Computed values

HfZrSe4, two-dimensional structure, in-plane strain: +2%, biaxial
functional: HSE06@PBE
computed lowest direct bandgap: 1.523 eV

Y2Pt8GaAl (Cmmm)
functional: DFT-r2SCAN
computed band gap: 0.00 eV

TiV3O8 (P2/m), under biaxial strain of -1.5% in the (001) plane
functional: revPBE
magnetic moment: 0.25 μB per atom

PtCu6 (R-3m), at 5 GPa
functional: DFT-r2SCAN
volume per atom: 12.0 A^3/atom

Ga2Al3As4Sb (R3m), under biaxial strain of +2.4% in the (10-10) plane
functional: GFN1-xTB (tight binding)
volume per atom: 24.0 A^3/atom

MnZnBr4 (P2/m)
functional: DFT (LDA)
remark: doubtful
hole effective mass (harmonic mean over directions): 1.147 m_e

Ga2AlN3 (P3m1), uniaxial [11-20] strain of +3%
functional: PW91
hole effective mass (harmonic mean over directions): 0.448 m_e
strain energy per atom: 8.258 meV atom⁻¹
uniaxial stress σ (positive in tension): 7.537 GPa

CrMnPt2Cd2 (Pm)
functional: optB88-vdW
electronic density of states near the Fermi level (within about 0.4 eV): 0.563 states/eV per atom
maximum spin magnetic moment on a single atom: 3.908 Bohr magnetons

Sb2O3 (Pccn)
functional: DFT-PBEsol
volume per atom: 16.2 A^3/atom
experiment: volume = 16.56 Å³/atom (diffraction)

HoGdPd8C2 (P6/mmm)
functional: PBE+U
a-axis length: 5.466 Å
cell parameter along the c axis: 7.470 Å

MgPbCl2Br2 (Cm)
functional: PET-OMat-S+D3(BJ) (machine-learned potential)
Voigt–Reuss–Hill shear modulus: 9.76 GPa
Hill Young's modulus EH: 24.88 GPa

Ni4MgSi (P-6m2)
functional: SevenNet-l3i5 (machine-learned potential)
Voigt–Reuss–Hill shear modulus: 36.03 GPa
Hill Young's modulus EH: 101.1 GPa
single-crystal elastic constant C11: 260.4 GPa
single-crystal elastic constant C12: 189.0 GPa
single-crystal elastic constant C13: 101.0 GPa
single-crystal elastic constant C33: 277.9 GPa

ScGaN2 (P3m1)
functional: DFT-PBEsol
ρ_calc: 4.633 g cm⁻³
average nearest-neighbor distance: 1.984 Å
a-axis length: 3.359 Å
cell parameter along the c axis: 5.236 Å
average of the 4 shortest interatomic distances from the Sc site: 2.060 Å

wurtzite GaN (P63mc), +1% biaxial strain in the (0001) plane
functional: Tersoff (force field)
strain energy per atom: 2.958 meV atom⁻¹
avg. in-plane stress (+ = tension): 4.117 GPa

Al2B2N3Sb (P-6m2)
functional: optB88-vdW
electronic density of states near the Fermi level (within about 0.2 eV): 0.504 states/eV per atom

lead(II) zirconate (Amm2), under biaxial strain of +1.6% in the (001) plane
functional: DFT-r2SCAN
electron effective mass: 0.35 m_e

MnCuAlSn (P4mm), under biaxial strain of +3.6% in the (001) plane
functional: DFT-r2SCAN
magnetic moment: 0.00 μB per atom

TaNbMo2P4 (Amm2), +3% equibiaxial strain in (001), other strain components zero
functional: DFT-PBE
computed band gap: 0.00 eV

metallic silver
functional: DFT-r2SCAN
electronic density of states near the Fermi level (within about 0.2 eV): 0.257 states/eV per atom
average electron speed at the Fermi level: 14.74 10⁵ m/s
Voigt–Reuss–Hill shear modulus: 29.47 GPa
Hill Young's modulus EH: 80.77 GPa
single-crystal elastic constant C11: 124.6 GPa
single-crystal elastic constant C12: 93.47 GPa
experiment: shear modulus = 30.3 GPa (293 K, isotropic aggregate), Young's modulus = 83 GPa (polycrystal, annealed, commercial purity), C11 = 124 GPa (A1, single crystal, 298 K, adiabatic), C12 = 93.4 GPa (single crystal, 293 K)

carbon, two-dimensional structure, in-plane strain: +0.5%, biaxial
functional: DFT-PBEsol
strain energy per atom: 1.010 meV atom⁻¹
average in-plane stress (tensile positive): 2.081 N/m

Ti3SiO8 (C2/m), under biaxial strain of +0.8% in the (001) plane
functional: GFN1-xTB (tight binding)
volume per atom: 9.0 A^3/atom

Au2Zn (Fd-3m), in the unit cell of Au2Pb
functional: DFT-PBEsol
average nearest-neighbor distance: 2.982 Å
average of the 16 shortest interatomic distances from the Zn site: 3.343 Å

neighborite (sodium magnesium trifluoride), uniaxially strained by +4.5% along [100], zero transverse strain
functional: DFT-r2SCAN
remark: doubtful
hole effective mass (harmonic mean over directions): 8.383 m_e

Nb3Co3Ge2Si (P-62m)
functional: DFT (LDA)
electronic density of states at the Fermi level N(EF): 1.014 states/eV per atom